Experiment gives ZnS (F-43m) a shear modulus of 31.2 GPa (β), a Young's modulus of 74.5 GPa (Cleartran grade), a C11 of 104.6 GPa (single crystal, 300 K), a C12 of 67 GPa (cubic) and a C44 of 46.1 GPa (at room temperature, on a single crystal). When zinc-blende ZnS (space group F-43m) is calculated with DFT (PBEsol), the isotropic shear modulus μ (Hill approximation) is 34.95 GPa, the Hill Young's modulus EH is 91.42 GPa, the C11 is 107.5 GPa, the C12 is 65.25 GPa and the C44 is 48.98 GPa.
When AuAg2Sn (space group P-6m2) is calculated with DFT (r2SCAN), the isotropic shear modulus μ (Hill approximation) is 8.14 GPa, the Hill Young's modulus EH is 23.68 GPa, the C11 is 91.61 GPa, the C12 is 80.92 GPa, the C13 is 74.76 GPa and the C33 is 131.3 GPa.